DFT results

In experiments on NbAs (I41md), the volume is 17.39 Å³/atom (diffraction). According to PBEsol, NbAs (space group Cmcm, No. 63) has a volume per atom of 16.8 Å³/atom. At the HSE06 level, Li2Al2SeTe3 (space group C2) (remark: doubtful: it includes the strain energy of another functional's geometry) shows an E_f of -0.95 eV per atom. At the PET-OMat-S (machine-learned potential) level, Y3Mg4Al2 (space group C2/m, No. 12) (remark: without LO-TO splitting) shows a highest phonon wavenumber at q = 0 (without LO–TO splitting) of 288 cm-1. According to r²SCAN, CdV2O4 (space group Cmcm, No. 63) (remark: not the ground state; doubtful: it relaxed to a cell whose proportions differ from the given one's by over 8%) has a compression modulus of 203 GPa. According to r2SCAN+D3(BJ), C16H22Br6F2N2Si (space group P-1, No. 2) (remark: doubtful) has an orientationally averaged effective hole mass (harmonic average) of 5.384 m0. Measurements on SmNiO3 (Pnma) find a volume of 10.96 Å³/atom (diffraction). At the PBEsol level, cubic perovskite SmNiO3 (initial space group P4/mmm) shows a volume per atom of 10.4 Å³/atom. According to PBEsol, ordered TaZr0.5Ti0.5Si2 (space group Pm, No. 6) (lattice parameters set to Hf2ZrTiSi4 values) has an electronic DOS in a window of about ±0.2 eV centered on the Fermi energy of 0.516 states/eV per atom. According to r²SCAN, Y2Ni4AlGe3 (space group P-4m2, No. 115) (under uniaxial strain of -1.5% in the [100] direction) has a volume per atom of 15.6 Å³/atom.